First-principles data

r2SCAN+U run on Ni2O(PO4) (I41/amd) finished: volume = 10.4 Å³ per atom
r2SCAN run on PdGa12Al6 (R-3) finished: volume = 18.2 Å³ per atom
r2SCAN run on Dy5Au2Sb (#140) finished: volume = 26.1 Å³ per atom
r2SCAN run on Fe9Se8 (#99) finished: volume = 20.6 Å³ per atom
r2SCAN run on ZrVMn (#38) finished: volume = 16.5 Å³ per atom
r2SCAN+rVV10 run on Ag(O2)F2 (#12) finished: volume = 14.7 Å³ per atom
r2SCAN run on GeIrO4 (#65) finished: volume = 10.1 Å³ per atom
r2SCAN run on InNbSeS (P3m1) finished: volume = 22.4 Å³ per atom
r2SCAN run on YCu2Al (#166) finished: volume = 17.5 Å³ per atom
r2SCAN+rVV10 run on Tl4SClF (#11) finished: volume = 27.8 Å³ per atom
r2SCAN run on Y3IrPtIn3 (P-6) finished: volume = 23.1 Å³ per atom
r2SCAN+rVV10 run on C6H7ClN2O2 (P-1) finished: volume = 9.8 Å³ per atom; vs lab value: volume 10.64 Å³/atom (293 K, diffraction)
r2SCAN run on Nb3O8 (Pmma) finished: volume = 13.5 Å³ per atom
r2SCAN+rVV10 run on C13H13N3O6 (#2) finished: volume = 9.0 Å³ per atom
r2SCAN run on Sc2CoZn3 (#166) finished: volume = 15.8 Å³ per atom
r2SCAN+U run on Cs2NiF5 (#123) finished: volume = 20.9 Å³ per atom